Calculated properties

compound	space group	case	method	result	expt.
wurtzite BeO	P63mc	-1% uniaxial strain along [11-20]	r²SCAN	unit-cell edge length a 2.693 Å; unit cell dimension c 4.381 Å; ρ_calc 3.038 g cm⁻³; average distance from each atom to its closest neighbor 1.638 Å; shortest bond length from Be to its first coordination sphere 1.638 Å; distance from beryllium to the furthest atom in its first coordination sphere 1.654 Å	unstrained BeO (P63mc): density = 3000 kg/m³ (300 K); unstrained BeO (hexagonal, P63mc): a = 2.7, c = 4.384 Å
SrMgPdSi2	F222	-	r²SCAN	unit-cell edge length a 6.035 Å; lattice parameter b 6.039 Å; unit cell dimension c 10.85 Å; ρ_calc 4.611 g cm⁻³; average distance from each atom to its closest neighbor 2.648 Å; mean separation ⟨d⟩ between palladium and its 4 closest neighbors 2.623 Å	-
Tl3InP2Bi2	C2	-	r²SCAN	unit-cell edge length a 14.23 Å; lattice parameter b 6.472 Å; unit cell dimension c 6.452 Å; ρ_calc 7.562 g cm⁻³; average distance from each atom to its closest neighbor 2.691 Å; lattice angle β of the conventional cell 116.8 deg	-
rock-salt SnAs	Fm-3m	-	PBEsol	unit-cell edge length a 5.716 Å; ρ_calc 6.888 g cm⁻³; average distance from each atom to its closest neighbor 2.858 Å; shortest bond length from As to its first coordination sphere 2.858 Å; distance from arsenic to the furthest atom in its first coordination sphere 2.858 Å	a = 5.721 Å (rock salt (NaCl type), powder XRD)
Hf2Ti3Ir	R-3m	-	r²SCAN	unit-cell edge length a 5.518 Å; unit cell dimension c 12.27 Å; ρ_calc 10.67 g cm⁻³; average distance from each atom to its closest neighbor 2.733 Å; mean separation ⟨d⟩ between hafnium and its 16 closest neighbors 3.172 Å	-
MgCdHg3Te5	R3m	-	r²SCAN	unit-cell edge length a 4.639 Å; unit cell dimension c 56.50 Å; ρ_calc 6.511 g cm⁻³; average distance from each atom to its closest neighbor 2.831 Å	-
CaLiScIn	F-43m	-	r²SCAN	unit-cell edge length a 7.343 Å; ρ_calc 3.470 g cm⁻³; average distance from each atom to its closest neighbor 3.179 Å	-
Rb2NaP	P63/mmc	-1.5% biaxial strain in the (0001) plane	HSE06	unit-cell edge length a 5.215 Å; unit cell dimension c 11.50 Å; ρ_calc 2.758 g cm⁻³; average distance from each atom to its closest neighbor 3.264 Å; shortest bond length from Rb to its first coordination sphere 3.517 Å; distance from rubidium to the furthest atom in its first coordination sphere 3.932 Å	-
MgZn3O4	P-43m	at 8 GPa	r²SCAN	unit-cell edge length a 4.484 Å; ρ_calc 5.238 g cm⁻³; average distance from each atom to its closest neighbor 1.934 Å; shortest bond length from O to its first coordination sphere 1.925 Å; distance from oxygen to the furthest atom in its first coordination sphere 1.947 Å; (V − V0)/V0 -4.821 %	-
RuAl2	I4/mmm	+1.5% uniaxial strain along [001]	r²SCAN	unit-cell edge length a 3.110 Å; unit cell dimension c 8.568 Å; ρ_calc 6.213 g cm⁻³; average distance from each atom to its closest neighbor 2.582 Å; shortest bond length from Al to its first coordination sphere 2.582 Å; distance from aluminum to the furthest atom in its first coordination sphere 3.110 Å	unstrained RuAl2 (Fddd): density = 6.206 g/cm³ (X-ray)
La3ZnIn2	P4/mmm	+1.5% biaxial strain in the (001) plane	r²SCAN	unit-cell edge length a 3.891 Å; unit cell dimension c 11.81 Å; ρ_calc 6.609 g cm⁻³; average distance from each atom to its closest neighbor 3.353 Å; shortest bond length from Zn to its first coordination sphere 3.265 Å; distance from zinc to the furthest atom in its first coordination sphere 3.265 Å	-
L12 Ni3Ge	-	-1.5% biaxial strain in the (111) plane	r²SCAN	unit-cell edge length a 3.510 Å; ρ_calc 9.551 g cm⁻³; average distance from each atom to its closest neighbor 2.460 Å; shortest bond length from Ni to its first coordination sphere 2.460 Å; distance from nickel to the furthest atom in its first coordination sphere 2.504 Å; lattice strain perpendicular to the (111) planes 1.094 %	unstrained Ni3Ge (Cu3Au type, Pm-3m): a = 3.556 Å